Simulation summary

With PBEsol, we obtain for 27R-SiC (-1% equibiaxial strain in (0001)) an effective mass of electrons of 0.39 m0. Experimentally, unstrained SiC (α, wurtzite, P63mc) has an electron mass of 0.6 m_e.
Calculations on cubic Ca3 Pb1 [Pm-3m, No. 221] with PET-OMAD-S (machine-learned potential) yield an atomic volume of 31.2 Å^3/atom.
With PBEsol, we obtain for cubic Lu2 O7 Si2 [Fd-3m, No. 227] ([110] axis strained uniaxially by +0.5%) a calculated minimum direct band gap of 5.218 eV. In the lab, unstrained Lu2 O7 Si2 (C2/m) shows an optical gap of 7.15 eV (10 K, exciton peak in synchrotron VUV luminescence excitation).
Calculations on orthorhombic La1 Ru6 Si4 Y1 [Pmmm, No. 47] with PBEsol yield a heat of formation of -0.67 eV atom⁻¹.